{"formula": "Ga2Al3Sb4As", "sg": "Imm2", "xc": "PBEsol", "computed smallest direct gap [eV]": 0.461}
{"formula": "HfGePbO6", "sg": "P2", "xc": "HSE06@PBE", "computed smallest direct gap [eV]": 3.759}
{"formula": "CaMn2As2", "sg": "P-3m1", "case": "+2% (0001) biaxial strain", "xc": "PBEsol", "remark": "doubtful: the gap is so narrow that the bands may be crossed or inverted", "computed smallest direct gap [eV]": 0.681}
{"formula": "T2-phase sodium niobate", "xc": "HSE06@PBE", "computed smallest direct gap [eV]": 3.932, "observed": "NaNbO3 (Pbcm): smallest direct gap = 4.45 eV (295 K, spectroscopic ellipsometry)"}
{"formula": "Hf2TiSiO8", "sg": "I-4m2", "case": "+2% biaxial strain in the (001) plane, other dimensions held", "xc": "PBE", "computed smallest direct gap [eV]": 3.807}
{"formula": "wurtzite ZnO", "sg": "P63mc", "xc": "GW (G0W0@PBE)", "computed smallest direct gap [eV]": 2.022, "observed": "band gap = 3.37 eV (powder, 10 K, photoluminescence)"}
{"formula": "Sc2In2Al3N7", "sg": "R3m", "case": "+3% biaxial strain parallel to (0001), zero out-of-plane strain", "xc": "PBEsol", "computed smallest direct gap [eV]": 1.613}
{"formula": "hexagonal YAlO3", "sg": "P63/mmc", "xc": "mBJ", "computed smallest direct gap [eV]": 5.879}
{"formula": "ordered Sn0.2Si0.8C", "sg": "R3m", "case": "+1.6% [0001] uniaxial strain", "xc": "GFN1-xTB (tight binding)", "computed smallest direct gap [eV]": 2.498}
{"formula": "wurtzite GaP", "sg": "P63mc", "case": "+4.5% biaxial strain in the (11-20) plane", "xc": "vdW-DF2", "computed smallest direct gap [eV]": 0.782, "observed": "GaP (P63mc): band gap = 2.19 eV (nanostructure, film, 10 K, photoluminescence excitation)"}
{"formula": "ordered Hf0.25Ti0.75O2", "sg": "C222", "case": "+2.25% [100] uniaxial strain", "xc": "revPBE", "computed smallest direct gap [eV]": 2.317}
{"formula": "GeSi2", "sg": "P3m1", "xc": "BLYP", "computed smallest direct gap [eV]": 0.877}
{"formula": "CuAu-ordered GaAs0.5Sb0.5", "xc": "HSE06+D3(BJ)", "computed smallest direct gap [eV]": 0.692, "observed": "GaAs0.5Sb0.5 (alloy, F-43m): band gap = 0.81 eV"}
{"formula": "SnSb2O6", "sg": "R3", "case": "+0.5% [11-20] uniaxial strain", "xc": "PBE+D3(BJ)", "computed smallest direct gap [eV]": 1.990}
{"formula": "zinc-blende boron nitride", "xc": "GW (G0W0@PBE)", "computed smallest direct gap [eV]": 10.99, "observed": "BN (hexagonal (h-BN), P63/mmc): smallest direct gap = 6.45 eV (film, doped, 300 K, photocurrent excitation spectroscopy)"}
{"formula": "CaCu2O2", "sg": "I41/amd", "xc": "LDA+U", "computed smallest direct gap [eV]": 1.847}
{"formula": "K3CO3F", "sg": "R-3c", "xc": "mBJ", "computed smallest direct gap [eV]": 7.692}
{"formula": "NaBaIn3P4", "sg": "P-43m", "xc": "RPBE+D3", "remark": "doubtful: the gap is so narrow that the bands may be crossed or inverted", "computed smallest direct gap [eV]": 0.199}
{"formula": "AgCuBr2", "sg": "P-4m2", "case": "constrained to the AgCuCl2 lattice", "xc": "HSE06", "computed smallest direct gap [eV]": 2.483}
{"formula": "Al8Te2Se3S3", "sg": "Cm", "case": "-2.25% biaxial strain in the (100) plane, other dimensions held", "xc": "rev-vdW-DF2", "computed smallest direct gap [eV]": 0.869}
{"formula": "ordered Cd0.25Zn0.75Te", "sg": "Cm", "xc": "PBE0@PBE", "computed smallest direct gap [eV]": 2.566}
{"formula": "KH3F4", "sg": "R-3c", "case": "+4.5% strain along the [1-100] axis, no transverse cell relaxation", "xc": "HSE06@PBE", "computed smallest direct gap [eV]": 9.414}
{"formula": "Sn2SSe", "sg": "Pmn21", "xc": "rev-vdW-DF2", "computed smallest direct gap [eV]": 0.863}
{"formula": "ordered InP0.25As0.75", "sg": "Pmm2", "xc": "r²SCAN", "computed smallest direct gap [eV]": 0.285}